When the yttrium indium nitride YInN<sub>2</sub> (space group #12) (+2% uniaxial strain along [100]) is calculated with HSE06@PBE, the theoretical smallest direct gap is 1.327 eV. We ran rigid-ion Morse (force field) on Mg2GeO4 (space group P-3m1) (+1% biaxial strain in the (0001) plane) and found that its energy relative to the unstrained cell is 1.394 meV/atom and its mean in-plane stress, positive in tension is 1.896 GPa. When In2Al2AsSb3 (space group Imm2) (at 1 GPa) is calculated with PBEsol, the theoretical band gap is 0.00 eV. We ran PBE on Cd3MnAs2I2 (space group P3m1) (+2% uniaxial strain along [1-100], other dimensions held) and found that its largest spin moment on one atom is 4.864 μB. When cubic PbZrO<sub>3</sub> (space group #221) is calculated with PBE, the volume is 14.6 Å³/atom. In the lab, PbZrO3 (Pbam) shows a volume of 14.27 Å³/atom (100 K, diffraction). When PbSnO3 (space group Pm-3m) (on the lattice of PbTiO3) is calculated with BLYP, the lowest optical phonon at the zone centre (negative if imaginary) is -77.00 cm⁻¹. When A15 Nb<sub>3</sub>Au is calculated with PBEsol, the formation energy is -0.14 eV/atom. When Cd<sub>3</sub>SiS (space group #156) is calculated with MACE-MPA-0 (machine-learned potential) (remark: doubtful: it relaxed to a cell whose proportions differ from the given one's by over 8%; without LO-TO splitting), the highest zone-center phonon frequency is 211 cm-1. We ran RPBE on intermetallic Ti<sub>4</sub>IrCu<sub>3</sub> (space group #123) and found that its formation energy is -0.26 eV/atom. When tetragonal PbO is calculated with LDA (VWN), the theoretical band gap is 1.21 eV. When it is measured, the band gap is 1.8 eV (tetragonal alpha-PbO (litharge), single crystal, reflectivity). When the barium zirconium titanium oxide Ba<sub>3</sub>ZrTi<sub>2</sub>O<sub>9</sub> (space group #99) (-2.4% biaxial strain in the (001) plane) is calculated with AM05, the theoretical band gap is 1.76 eV. When intermetallic RhCuAl<sub>4</sub> (space group #123) (at 6 GPa) is calculated with PBEsol, the density of states within about 0.2 eV of the Fermi level is 0.442 states/eV per atom. When the hafnium vanadium carbide Hf<sub>4</sub>VC<sub>5</sub> (space group #166) is calculated with r2SCAN, the volume is 11.8 Å³/atom. When ordered TiSi<sub>0.75</sub>Ge<sub>0.25</sub> (space group #47) is calculated with PBEsol, the density of states within about 0.4 eV of the Fermi level is 0.604 states/eV per atom. We ran PBEsol on the gold zinc phosphide AuZnP<sub>3</sub> (space group #12) (+1.5% uniaxial strain along [100]) and found that its density of states within about 0.2 eV of the Fermi level is 0.237 states/eV per atom, its energy relative to the unstrained cell is 0.935 meV/atom and its uniaxial stress, positive in tension is 1.282 GPa. We ran optB88-vdW on CdBrI (space group #156) and found that its bulk modulus is 20 GPa. When MnCd (space group Pm-3m) is calculated with PET-OMat-S (machine-learned potential), the bulk modulus is 71 GPa. We ran MACE-MPA-0 (machine-learned potential) on the strontium barium niobium oxide SrBaNb<sub>2</sub>O<sub>6</sub> (space group #225) and found that its lowest optical phonon at the zone centre (negative if imaginary) is -51.08 cm⁻¹. We ran LDA on KNbO3 (space group C2/m) (remark: doubtful: it includes the strain energy of another functional's geometry) and found that its formation energy is -2.82 eV/atom. Measurements on KNbO3 (orthorhombic perovskite, Amm2) find a formation enthalpy of -1336 kJ/mol (powder, 298 K, oxide melt solution calorimetry with thermochemical cycle). When zinc-blende AlP (space group F-43m) (+2.4% biaxial strain in the (110) plane, other dimensions held) is calculated with PBE, the theoretical band gap is 1.59 eV. In experiments on unstrained AlP (F-43m), the band gap is 2.45 eV (300 K). We ran PBEsol on the magnesium aluminum nitride Mg<sub>3</sub>Al<sub>2</sub>N<sub>4</sub> (space group #15) (-2.25% biaxial strain in the (010) plane) and found that its lattice constant a is 9.638 Å, its lattice constant b is 7.423 Å, its lattice constant c is 5.307 Å, its density is 3.200 g/cm³, its mean distance to the nearest neighbour is 1.963 Å and its shortest distance from N to its first shell of neighbours is 1.849 Å. Measurements on unstrained Mg3Al2N4 (hexagonal) find a density of 3.05 g/cm³. We ran PET-OMat-S (machine-learned potential) on intermetallic Ru<sub>3</sub>Co<sub>2</sub>NiCu<sub>2</sub> (space group #21) and found that its volume is 12.2 Å³/atom. When the zirconium cobalt aluminum antimonide Zr<sub>6</sub>CoAlSb (space group #190) is calculated with PBEsol, the density is 6.921 g/cm³, the mean distance to the nearest neighbour is 2.771 Å, the lattice constant a is 7.831 Å and the lattice constant c is 6.823 Å. We ran PET-OMAD-S (machine-learned potential) on GeSi<sub>2</sub> (space group #156) (-1.6% biaxial strain in the (11-20) plane) and found that its energy relative to the unstrained cell is 5.577 meV/atom and its mean in-plane stress, positive in tension is -2.681 GPa.